DFT results

At the AK13 level, monoclinic TaNbO5 [Cc] shows a calculated widest gap near the Fermi level of 3.348 eV and a calculated gap between filled and empty levels of 3.348 eV.
When undoped Rb2ZrCl4Br2 (alloy, Fm-3m) is measured, the optical gap is 3.78 eV (optical band gap). At the SCAN0 level, Hf_Zr in tetragonal Rb2ZrCl4Br2 [I4/m] (1 in 4) shows a calculated widest gap near the Fermi level of 5.502 eV and a calculated gap between filled and empty levels of 5.502 eV.
At the AM05 level, Ge2N2O [Cmc21] shows a calculated widest gap near the Fermi level of 2.972 eV and a calculated gap between filled and empty levels of 2.972 eV.
At the HSE06 hybrid DFT level, a sheet of SnGeBi4Te8 shows a calculated widest gap near the Fermi level of 1.013 eV and a calculated gap between filled and empty levels of 1.013 eV.